Compound & Symmetry & Method & Remark & Result & experiment \\
\hline
orthorhombic Co$_2$Si & - & GGA-PBE & - & lattice parameter a 4.884 angstrom; cell length b 3.712 angstrom; c 7.042 angstrom & a = 4.906, b = 3.729, c = 7.09 Å (powder, Guinier X-ray diffraction, on the paper's own axes) \\
GdAg$_2$ & I4/mmm & HSEsol & - & E$_f$ -0.28 eV/atom & - \\
B1 FeO & - & r²SCAN & - & E$_f$ -1.26 eV/atom & formation enthalpy -64.62 kcal/mol (298 K) \\
spinel CoCr$_2$O$_4$ & - & HSEsol & - & lattice parameter a 8.252 angstrom & a = 8.332 Å (spinel, X-ray diffraction) \\
Cr5B3 & I4/mcm & r2SCAN-L & - & volume 9.1 Å³ per atom & volume 9.18 Å³/atom (diffraction) \\
HfAu3 & Pmmn & BEEF-vdW & - & E$_f$ -0.41 eV/atom & - \\
CsCl-type TlBr & - & PBE+D3 & D3 may have made this false; of the electrons alone, at long wavelengths & refractive index 2.36; birefringence Δn 0.000 & refractive index 2.384 (CsCl type, at 650 nm) \\
La3S4 & I-43d & LAK & - & lattice parameter a 8.888 angstrom & a = 8.73 Å \\
LuFe$_2$O$_4$ & R-3m & GGA-PBEsol & - & lattice parameter a 3.386 angstrom; c 24.870 angstrom & a = 3.44, c = 25.3 Å (rhombohedral layered, 300 K, hexagonal setting, diffraction) \\
LiMgVO$_4$ & Cmcm & RPBE & - & volume 11.5 Å³ per atom & volume 10.80 Å³/atom (293 K, diffraction) \\
orthorhombic I & - & GGA-PBEsol & - & volume 39.7 Å³ per atom & volume 42.63 Å³/atom (diffraction) \\
L12 FePd$_3$ & Pm-3m & MS2 & - & volume 14.1 Å³ per atom & - \\